DFT (PBEsol) predicts that trigonal NiCoOsSi6 (P3m1, #156) has a theoretical density of 6.486 g/cc, a ⟨dNN⟩ of 2.319 angstrom, a cell length a of 3.838 angstrom, a unit-cell edge length c of 9.562 angstrom and an average nearest-neighbor distance at the 8-coordinate Os site of 2.440 angstrom. DFT (PBEsol) gives LaAlNb2O8 (C2) (remark: doubtful: it includes the strain energy of another functional's geometry) a formation energy from the elements of -2.86 eV atom⁻¹. In the lab, unstrained AlAs (F-43m) shows a smallest direct gap of 3.0 eV (approximate). PBE+D3(BJ) predicts that WZ AlAs (under biaxial strain of +2% in the (0001) plane) has a theoretical smallest valence-to-conduction band gap at the same k-point of 1.391 eV. Experimentally, SrO (Fm-3m) has a formation enthalpy of -592 kJ/mol, or -3.068 eV/atom (298 K, Kubaschewski thermochemical tables). r2SCAN meta-GGA gives hexagonal SrO (P6_3/mmc, #194) a formation energy from the elements of -2.87 eV atom⁻¹. As measured, TiCdO3 (R-3) has a band gap of 4.03 eV (film, 174.85 nm, UV-Vis transmission). HSE06 hybrid DFT gives ilmenite TiCdO3 (under biaxial strain of -2% in the (0001) plane) a theoretical smallest valence-to-conduction band gap at the same k-point of 4.747 eV. vdW-DF-cx predicts that monoclinic Cu2H (C2/m, #12) (remark: doubtful: it includes the strain energy of another functional's geometry) has a formation energy from the elements of 0.09 eV atom⁻¹. HSE06@PBE predicts that rhombohedral Al2LuLaO6 (R32, #155) (under biaxial strain of +2.4% in the (0001) plane) has a theoretical electronic band gap of 6.83 eV. DFT (PBE) gives Ga7AlP3As5 (Cm) (-1.5% uniaxial strain along [001]) a mean atomic volume of 22.4 A^3/atom. PET-OMAD-S (machine-learned potential) predicts that orthorhombic SnZn6Ge (Pmm2, #25) has a lowest zone-center optical phonon frequency (negative if imaginary) of -55.83 cm^-1. HSE06@PBE gives an atomically thin sheet of NbTaIn2P4I4 a theoretical smallest valence-to-conduction band gap at the same k-point of 0.840 eV. DFT-LDA predicts that a sheet of BiSbSe2Te has an electron affinity (EA) of 4.92 eV. PBE+U gives monoclinic Fe2NiRb4O6 (C2/m, #12) a largest single-site spin moment (m_max) of 3.000 μB.